{"compound": "BaSI", "space_group": "Immm", "method": "PET-MAD-S 1.6 (machine-learned potential)", "volume [Å³/atom]": 40.0}
{"compound": "V2W", "space_group": "C2/m", "method": "hybrid DFT (HSE06)", "volume [Å³/atom]": 14.0}
{"compound": "HfTaNbCu", "space_group": "F-43m", "method": "SevenNet-l3i5 (machine-learned potential)", "volume [Å³/atom]": 17.6}
{"compound": "ZrSi3C4", "space_group": "P-4m2", "method": "DFT (r2SCAN)", "volume [Å³/atom]": 11.7}
{"compound": "Pt3AuInSn", "space_group": "P3m1", "method": "hybrid DFT (HSE06)", "volume [Å³/atom]": 17.4}
{"compound": "GaAl2P2As", "space_group": "P3m1", "system": "at a pressure of 1.5 GPa", "method": "GFN1-xTB (tight binding)", "volume [Å³/atom]": 21.4}
{"compound": "Ni2AuGa", "space_group": "P4/mmm", "system": "(001) plane strained biaxially by +2.4%", "method": "r2SCAN+rVV10", "volume [Å³/atom]": 13.0}
{"compound": "Rb2SnBrCl3I2", "space_group": "Fmm2", "method": "hybrid DFT (HSE06)", "volume [Å³/atom]": 37.1}
{"compound": "ordered Ga0.2Al0.8Sb", "space_group": "Cm", "method": "DFT (r2SCAN)", "volume [Å³/atom]": 29.3}
{"compound": "ordered InSe0.75S0.25", "space_group": "R3m", "method": "DFT (LDA)", "volume [Å³/atom]": 27.4}
{"compound": "Mg2SnO4", "space_group": "Cmc2_1", "method": "MACE-MPA-0+D3(BJ) (machine-learned potential)", "volume [Å³/atom]": 10.7}
{"compound": "TiCuZnGa", "space_group": "Pmmm", "method": "DFT (PBEsol)", "volume [Å³/atom]": 13.9}
{"compound": "InGaAl3As5", "space_group": "Imm2", "method": "DFT (r2SCAN)", "volume [Å³/atom]": 23.9}
{"compound": "Co4Nb3V", "space_group": "I4/mmm", "method": "hybrid DFT (HSE06)", "volume [Å³/atom]": 13.1}
{"compound": "La4RuIrAg2", "space_group": "Pm", "method": "vdW-DF-C09", "volume [Å³/atom]": 25.0}
{"compound": "HfZr2Ti6CN2", "space_group": "Cm", "method": "AM05", "volume [Å³/atom]": 14.9}
{"compound": "ZnScGaSe2STe", "space_group": "P1", "method": "MS1", "volume [Å³/atom]": 28.0}
{"compound": "Ca2Pd3Si", "space_group": "R-3m", "system": "(11-20) plane strained biaxially by +1%", "method": "optPBE-vdW", "volume [Å³/atom]": 19.0}
{"compound": "ordered Zn0.75Cd0.25", "space_group": "R-3m", "method": "PET-OMat-S (machine-learned potential)", "volume [Å³/atom]": 17.4}
{"compound": "CaAuP", "space_group": "P63/mmc", "measured": "volume = 20.47 Å³/atom (diffraction)", "method": "PET-OMAD-S (machine-learned potential)", "volume [Å³/atom]": 20.2}
{"compound": "HfNb2N", "space_group": "P4/nmm", "method": "PET-MAD-S 1.6 (machine-learned potential)", "volume [Å³/atom]": 15.0}
{"compound": "AlB2P2As", "space_group": "Imm2", "method": "SevenNet-0 (machine-learned potential)", "volume [Å³/atom]": 14.9}
{"compound": "TaAu", "space_group": "P4/nmm", "system": "ε_[100] = +1.2%, uniaxial", "method": "DFT (PBEsol)", "volume [Å³/atom]": 17.3}
{"compound": "CaZnGe2", "space_group": "R-3m", "method": "DFT (r2SCAN)", "volume [Å³/atom]": 21.1}